Crystal & Symmetry & System & Functional & Remark & Result & experiment \\
\hline
1T-PtSe2 & P-3m1 & +2.4% biaxial strain in the (0001) plane & r2SCAN+rVV10 & doubtful: it relaxed to a cell whose proportions differ from the given one's by over 8% & volume 21.1 Å³/atom & unstrained PtSe2 (P-3m1): volume 20.18 Å³/atom (diffraction) \\
Cd$_{2}$ZnSeTe$_{2}$ & Imm2 & applied [010]–[001] shear of +2.25% & Stillinger-Weber (force field) & - & energy relative to the unstrained cell 1.363 meV/atom; shear stress 0.651 GPa & - \\
Ta$_{3}$V$_{3}$B$_{8}$ & Cm & - & DFT-r2SCAN & - & shortest distance from Ta to its first shell of neighbours 2.321 Å; longest distance from Ta to its first shell of neighbours 2.441 Å & - \\
NaCl-type tungsten mononitride & - & - & DFT-PBE & - & density of states within about 0.2 eV of the Fermi level 0.654 states/eV per atom; mean Fermi velocity 8.170 10⁵ m/s & - \\
LuCu2Si2 & I4/mmm & - & MS2 & - & density of states within about 0.2 eV of the Fermi level 0.190 states/eV per atom & - \\
GeC$_{3}$O$_{8}$ & C2 & +2% [100] uniaxial strain & DFT-r2SCAN & - & volume 9.0 Å³/atom & - \\
TaWRu$_{2}$Co$_{2}$ & Imm2 & - & PET-OMat-S (machine-learned potential) & - & formation energy 0.01 eV/atom & - \\
MoAl$_{3}$ & P4/mmm & - & DFT-PBEsol & - & volume 15.5 Å³/atom & MoAl3 (Cm): volume 15.11 Å³/atom (diffraction) \\
calcium selenate & F$\bar{4}$3m & - & DFT-PBEsol & without LO-TO splitting & highest zone-center phonon 890 cm-1 & - \\
Sc$_{3}$YIn$_{2}$Ga$_{3}$P$_{9}$ & P31m & - & vdW-DF & - & density of states within about 0.4 eV of the Fermi level 0.277 states/eV per atom & - \\
B6N5P & Cm & +2.4% biaxial strain in the (001) plane & GFN1-xTB (tight binding) & - & volume 7.1 Å³/atom & - \\
RuCo$_{4}$Si$_{10}$ & C2/m & +0.75% [010] uniaxial strain & DFT-PBE & - & lattice constant a 12.21 Å; lattice constant b 3.838 Å; lattice constant c 9.193 Å; density 5.171 g/cm³; mean distance to the nearest neighbour 2.305 Å; shortest distance from Co to its first shell of neighbours 2.273 Å & - \\